Computed values

1. Ti3Ir2Ga3 (space group P-62m): vdW-DF2 computed Eg 0.00 eV
2. ZrPtS2Se2 (space group C2/m, #12): HSE computed Eg 0.87 eV
3. GaN (space group Cmc21): SCAN0 computed Eg 4.04 eV [observed: GaN (wurtzite, P63mc): band gap = 3.51 eV (2 K)]
4. GaAl3N4 (space group P-43m, #215): HSE computed Eg 4.66 eV [observed: Al0.75Ga0.25N (alloy, wurtzite, P63mc): band gap = 5.25 eV (film, 300 K, deep-UV photoluminescence)]
5. HfTi3CN2 (space group Imm2): r2SCAN+SOC computed Eg 0.00 eV
6. Zn7Se4S2Te (space group Cm, #8), [001]–[010] shear strain: +3.6%: r²SCAN computed Eg 1.44 eV
7. HfTi4Mn (space group P-1, #2): HSE computed Eg 0.00 eV
8. In5AlP3As3 (space group P3m1, #156): HSE computed Eg 1.09 eV
9. Mg4IrRhGe2 (space group P-6m2, #187): r²SCAN computed Eg 0.00 eV
10. bronze-phase titanium dioxide: r²SCAN computed Eg 3.19 eV [observed: band gap = 3.0 eV (TiO2 (B), n-type)]
11. ZrNbTi2Si4 (space group Pm): HISS computed Eg 0.00 eV
12. RbKMg2As2 (space group P4mm, #99): HSE computed Eg 1.84 eV
13. Zn2CuAs (space group Fm-3m, #225): PBEsol+SOC computed Eg 0.00 eV
14. BaCu2S2 (space group I4_1/amd, #141): r²SCAN computed Eg 1.79 eV [observed: BaCu2S2 (phase not stated): band gap = 2.3 eV]
15. TiSe2 (space group Pbcn), -2.4% biaxial strain in the (001) plane, other dimensions held: vdW-DF-C09 computed Eg 0.00 eV [observed: unstrained TiSe2 (1T, normal state (1x1x1), P-3m1): band gap = 0.08 eV (300 K, ARPES)]
16. Zr2Ag3 (space group P4/nmm, #129): HSE computed Eg 0.00 eV
17. VCrNi8 (space group P4/m, #83), -1.2% (001) biaxial strain: HSE computed Eg 0.00 eV
18. ScMnCuPt (space group F-43m): HISS computed Eg 0.00 eV
19. delafossite AgAlO2 (space group R-3m), at 3 GPa: HSE12 computed Eg 3.37 eV [observed: AgAlO2 (3-layer polytype, R-3m) at ambient pressure: band gap = 3.2 eV (powder, diffuse reflectance)]
20. AgHg2InSe4 (space group Cm, #8): HISS+SOC computed Eg 0.56 eV
21. RbNaMgSe2 (space group I-4m2), on the lattice of RbNaCdSe2: RS-DDH computed Eg 3.46 eV
22. FrLi3S2 (space group P-3m1, #164), (10-10)-plane biaxial strain: +2%, cell clamped out of plane: HSE computed Eg 3.47 eV
23. YAuAgIn (space group F-43m): r2SCAN-L computed Eg 0.00 eV
24. Ca2Ni3P4 (space group P-4m2, #115): LAK computed Eg 0.00 eV
25. BaSe3 (space group P-421m): r²SCAN computed Eg 1.33 eV [observed: band gap = 1.6 eV (powder, optical absorption edge)]
26. ScZrZn2 (space group Amm2, #38): GGA-PBEsol computed Eg 0.00 eV
27. SnSi2 (space group Imma, #74), -2.25% (001) biaxial strain: HSE computed Eg 0.00 eV
28. CsBrF2 (space group Pnnm, #58), +1.5% (010) biaxial strain: DD-r2SCANH computed Eg 8.00 eV
29. SrAg2Si2 (space group I4/mmm, #139): HSE computed Eg 0.00 eV
30. AgPbSeI (space group R3m, #160): PBE0 computed Eg 2.44 eV
31. La4Sc2O9 (space group P3m1, #156), same cell size and shape as La4Y2O9: rev-vdW-DF2 computed Eg 2.96 eV
32. TaIrGe (space group P-6m2, #187), same cell size and shape as HfIrGe: rSCAN computed Eg 0.00 eV [observed: unstrained TaIrGe (cubic half-Heusler (LiAlSi-type), F-43m): band gap = 1.64 eV (ceramic, 300 K, UV-vis diffuse reflectance)]